Computed values

DFT (r2SCAN) gives CsCl-type PdLi in Pm-3m (remark: without LO-TO splitting) a highest optical phonon frequency at Γ of 377 cm^-1.

DFT (PBEsol) predicts that K2Li2ThO4 (potassium lithium thorium oxide) in C2/m (remark: without LO-TO splitting) has a highest optical phonon frequency at Γ of 563 cm^-1.

DFT (r2SCAN) predicts that Ca2AgAuO4 (calcium silver gold oxide) in C2/m (remark: without LO-TO splitting) has a highest optical phonon frequency at Γ of 522 cm^-1.

hybrid DFT (HSE06) predicts that Sc4InAl in P-6m2 (+4.5% shear strain between [0001] and [1-100]) (remark: without LO-TO splitting) has a highest optical phonon frequency at Γ of 283 cm^-1.

DFT (PBEsol) gives intermetallic TiV2Ga4 in I4/mmm (remark: without LO-TO splitting) a highest optical phonon frequency at Γ of 322 cm^-1.

DFT (PBEsol) gives CsIF6 in R-3m (remark: without LO-TO splitting) a highest optical phonon frequency at Γ of 559 cm^-1.

DFT (PBEsol) gives MgCd2S3 in Cmc21 (remark: without LO-TO splitting) a highest optical phonon frequency at Γ of 338 cm^-1.

DFT (PBEsol) predicts that CdGa2Te2Se2 in C2 (remark: without LO-TO splitting) has a highest optical phonon frequency at Γ of 234 cm^-1.

SevenNet-0 (machine-learned potential) gives Zr3GeO8 in Pmmm (remark: without LO-TO splitting) a highest optical phonon frequency at Γ of 798 cm^-1.

DFT (PBEsol) predicts that Cd3BeS2Se2 in R3m (lattice fixed to that of BeZn3S2Se2) (remark: without LO-TO splitting) has a highest optical phonon frequency at Γ of 680 cm^-1.

DFT (r2SCAN) predicts that ordered TiPtSn0.25Si0.75 in I-42m (remark: without LO-TO splitting) has a highest optical phonon frequency at Γ of 360 cm^-1.

DFT (r2SCAN) predicts that InAs (indium arsenide) in Pa-3 (remark: without LO-TO splitting) has a highest optical phonon frequency at Γ of 215 cm^-1. Experiment gives InAs (zincblende, F-43m) a highest zone-centre phonon of 217.4 cm⁻¹ (300 K, polarized micro-Raman).

DFT (PBEsol) gives ordered Mg0.5Zn0.5S0.5Se0.5 in P63mc (remark: without LO-TO splitting) a highest optical phonon frequency at Γ of 357 cm^-1.

hybrid DFT (HSE06) predicts that RhZn in Pm-3m (remark: without LO-TO splitting) has a highest optical phonon frequency at Γ of 226 cm^-1.

SevenNet-l3i5 (machine-learned potential) predicts that ordered In0.75Al0.25As0.5Sb0.5 in Cmm2 (uniaxial [010] strain of -1%) (remark: without LO-TO splitting) has a highest optical phonon frequency at Γ of 307 cm^-1.

DFT (LDA) predicts that MAX-phase GaMo2C ((0001) in-plane biaxial strain of +2%) (remark: without LO-TO splitting) has a highest optical phonon frequency at Γ of 618 cm^-1.

DFT (PBEsol) predicts that BaCuZnAl in R3m (remark: without LO-TO splitting) has a highest optical phonon frequency at Γ of 311 cm^-1.

PET-MAD-S 1.6 (machine-learned potential) gives SrAgGaGe2 in I-4m2 (remark: without LO-TO splitting) a highest optical phonon frequency at Γ of 218 cm^-1.

DFT (PBEsol) gives LiY2AuO2Te2 in P-4m2 (+2.4% uniaxial strain along [100], other dimensions held) (remark: without LO-TO splitting) a highest optical phonon frequency at Γ of 459 cm^-1.

DFT (PBEsol) gives monoclinic NiP2 in C2/c (+3% biaxial strain in the (010) plane) (remark: without LO-TO splitting) a highest optical phonon frequency at Γ of 436 cm^-1.

PET-MAD-S 1.6 (machine-learned potential) predicts that intermetallic CaScGa in P4/nmm (remark: without LO-TO splitting) has a highest optical phonon frequency at Γ of 257 cm^-1.

DFT (PBEsol) predicts that CsHgBiF6 in P3 (remark: without LO-TO splitting) has a highest optical phonon frequency at Γ of 385 cm^-1.

DFT (PBEsol) gives Au4BC in P4/mmm (remark: without LO-TO splitting) a highest optical phonon frequency at Γ of 234 cm^-1.

PET-MAD-S 1.6 (machine-learned potential) gives ordered PbS0.25Se0.25Te0.5 in Pmm2 (remark: without LO-TO splitting) a highest optical phonon frequency at Γ of 162 cm^-1.

DFT (r2SCAN) predicts that BAl4As4Sb in I-4m2 (sheared by +3% between the [100] and [001] axes) (remark: without LO-TO splitting) has a highest optical phonon frequency at Γ of 563 cm^-1.

DFT (r2SCAN) predicts that Sr4HfPbO8 (strontium hafnium lead oxide) in P2/m (sheared by +4.5% between the [001] and [010] axes) (remark: without LO-TO splitting) has a highest optical phonon frequency at Γ of 630 cm^-1.

DFT (PBEsol) gives intermetallic InCu in P63/mmc (remark: without LO-TO splitting) a highest optical phonon frequency at Γ of 252 cm^-1.

DFT (PBEsol) predicts that La3YS8 (lanthanum yttrium sulfide) in P1 (remark: without LO-TO splitting) has a highest optical phonon frequency at Γ of 445 cm^-1.

DFT (PBEsol) predicts that intermetallic NbMo3 in Immm (at 8 gigapascals) (remark: without LO-TO splitting) has a highest optical phonon frequency at Γ of 284 cm^-1.

optB88-vdW gives ordered CdS0.75Se0.25 in I4/mmm (remark: without LO-TO splitting) a highest optical phonon frequency at Γ of 234 cm^-1.

HISS predicts that Na2HgSiS4 in I-42m (remark: without LO-TO splitting) has a highest optical phonon frequency at Γ of 553 cm^-1.

MACE-MPA-0 (machine-learned potential) gives Cu2MgSiOTe3 in Cm (remark: without LO-TO splitting) a highest optical phonon frequency at Γ of 746 cm^-1.